We ran PBEsol on TiSc2Mg2 (No. 139) and found that its volume per atom is 21.4 Å³/atom.
When Hf2Ti3Cr2N7 (No. 160) is calculated with r2SCAN+rVV10, the volume per atom is 9.9 Å³/atom.
We ran MACE-MPA-0 (machine-learned potential) on CuS (R3m) and found that its volume per atom is 18.1 Å³/atom. In the lab, CuS (P63/mmc) shows a volume of 16.82 Å³/atom (55 K, diffraction).
When Fe5Ir (No. 12) is calculated with PBEsol, the volume per atom is 10.6 Å³/atom.
We ran MACE-MPA-0+D3(BJ) (machine-learned potential) on ZnMgGeO4 (No. 8) and found that its volume per atom is 11.4 Å³/atom.
When FeAsP (No. 10) is calculated with HSE06, the volume per atom is 13.5 Å³/atom.
When Co2RuGeSi2 (No. 38) (+1% axial strain in the [001] direction) is calculated with r2SCAN, the volume per atom is 11.8 Å³/atom.
When Ba2AlAgO4 (P4/mmm) is calculated with HSE06, the volume per atom is 15.7 Å³/atom.
We ran r2SCAN on FrCs3H4O4 (P1) (P1 order with 40% unlike pairs) and found that its volume per atom is 18.9 Å³/atom.
When HfLa2MgO6 (No. 148) is calculated with TM, the volume per atom is 12.9 Å³/atom.
When Sn2CdZnSe4 (I-42m) is calculated with PET-OMat-S (machine-learned potential), the volume per atom is 32.5 Å³/atom.
When MgSrSb (No. 139) is calculated with PET-MAD-S 1.6 (machine-learned potential), the volume per atom is 29.5 Å³/atom.